- Y2In2AlN5 (R-3m): PET-OMat-S (machine-learned potential) (remark: without LO-TO splitting) highest-frequency Γ mode without LO–TO splitting 601 cm^-1
- Ga6Se5S (P3m1): rVV10 (remark: without LO-TO splitting) highest-frequency Γ mode without LO–TO splitting 304 cm^-1
- famatinite Cu3SbS4 (I-42m), +1.6% biaxial strain in the (100) plane: DFT-PBEsol mean atomic volume 19.1 A^3/atom [lab value: unstrained Cu3SbS4 (I-42m): volume = 19.55 Å³/atom (diffraction)]
- NiC2N2SeS (Cm), -1.5% uniaxial strain along [010]: DFT-HSE06 theoretical energy gap 2.23 eV
- ScRhCu4 (F-43m): DFT (LDA) mean atomic volume 12.6 A^3/atom
- TaZnGa2 (P4/mmm): DFT-HSE06 density of states within about 0.2 eV of the Fermi energy 0.425 states/eV per atom, average Fermi velocity 6.880 10⁵ m/s
- Mg3Cd2ZnSe6 (P3m1): optB86b-vdW directional harmonic mean hole mass ⟨1/m_h*⟩⁻¹ 0.383 m_e
- Nb3V2Zn (Cmmm): HSE03 (remark: doubtful: it relaxed to a cell whose proportions differ from the given one's by over 8%) bulk modulus 165 GPa
- Al2VAsO8 (F-43m): mBJ directional harmonic mean hole mass ⟨1/m_h*⟩⁻¹ 1.966 m_e
- BaSr2Cu6Ga3 (C2/m): DFT-PBEsol highest Γ-point phonon frequency of the simulation cell 231.1 cm^-1, BaCu2Ga–SrCu2Ga mixing energy (R-3m endmembers as reference) 2.353 meV per atom
- Mg2AlB6 (R-3m): rSCAN density of states within about 0.4 eV of the Fermi energy 0.158 states/eV per atom
- PdAg (P-6m2): DFT-PBEsol (ρλ)_ab 7.449 10⁻¹⁶ Ω m², out-of-plane (c-axis) ρλ product 12.74 10⁻¹⁶ Ω m², total energy with respect to the CuPt structure type 13.65 meV per atom
- Ca2MnO3 (P-3m1): DFT-r2SCAN (remark: without LO-TO splitting) highest-frequency Γ mode without LO–TO splitting 521 cm^-1
- TaW2 (Fd-3m): PET-MAD-S 1.6 (machine-learned potential) mean atomic volume 17.1 A^3/atom
- FrPdS2 (Cmcm): DFT-r2SCAN (remark: doubtful: two programs disagree under PBEsol) enthalpy of formation -0.66 eV atom⁻¹
- MgCu2Ga (C2/m): DFT-r2SCAN density of states within about 0.4 eV of the Fermi energy 0.253 states/eV per atom